DFT results

Formula; Space group; Theory; Result; expt.
Ba2NBr; R-3m; HSE06; computed Eg^dir 1.96 eV; -
AlSb (aluminum antimonide); -; r2SCAN+rVV10; computed Eg^dir 2.10 eV; smallest direct gap 2.22 eV (300 K, optical)
Ca2Si5N8; Cc; HSE06; computed Eg^dir 4.89 eV; -
orthorhombic strontium orthosilicate; -; HSE06; "computed Eg^dir 6.24 eV; computed Eg^SOC 6.24 eV"; -
BaMo2O6(SeO3); P21; HSE06; "computed Eg^dir 4.66 eV; computed Eg^SOC 4.63 eV"; -
cubic BaSnO3; Pm-3m; r2SCAN; computed Eg^dir 2.04 eV; smallest direct gap 3.57 eV (cubic perovskite, single crystal, 300 K, STEM-EELS)
Mn3(AsO4)2 (manganese(II) arsenate); P21/c; r2SCAN+U; computed Eg^dir 2.43 eV; -
SrCaAl2Si2N6; P1; HSE06; "computed Eg^dir 4.63 eV; computed Eg^SOC 4.63 eV"; -
Si3As4; P-43m; HSE06; computed Eg^dir 0.99 eV; -
CuZn2AlSe4; Pmn21; HSE06; computed Eg^dir 2.34 eV; -
scheelite-type strontium chromate; -; r2SCAN+U; computed Eg^dir 2.79 eV; -
PbGa2O4; Ama2; HSE06; computed Eg^dir 4.80 eV; -
Bi2O2(SO4); C2/c; HSE06; computed Eg^dir 4.35 eV; -
LiSrP; P63/mmc; HSE06; "computed Eg^dir 2.17 eV; computed Eg^SOC 2.05 eV"; -
HfZr2N4; I-42d; HSE06; computed Eg^dir 1.64 eV; -
Li(NH3)BH4 (lithium borohydride monoammoniate); P212121; HSE06; computed Eg^dir 7.35 eV; -
BaB4S7; Pmn21; HSE06; "computed Eg^dir 3.77 eV; crystal density 3.38 g cm⁻³; ΔE vs. competing phases 18 meV/atom"; -
MgC2 (magnesium acetylide); P42/mnm; r2SCAN; computed Eg^dir 3.26 eV; -
RbNaPbO3; P21/m; r2SCAN+rVV10; computed Eg^dir 1.31 eV; -
Cs2SO4; Pnma; HSE06; computed Eg^dir 7.04 eV; -
Al2GeS; I-42d; HSE06; computed Eg^dir 2.14 eV; -
Sn5S6; P-1; HSE06; "computed Eg^dir 1.33 eV; computed Eg^SOC 1.11 eV"; -
BaPtI6; R-3; HSE06; "computed Eg^dir 1.82 eV; computed Eg^SOC 1.38 eV"; -
YAG (YAG); Ia-3d; HSE06; computed Eg^dir 6.26 eV; optical gap 6.4 eV (garnet, single crystal)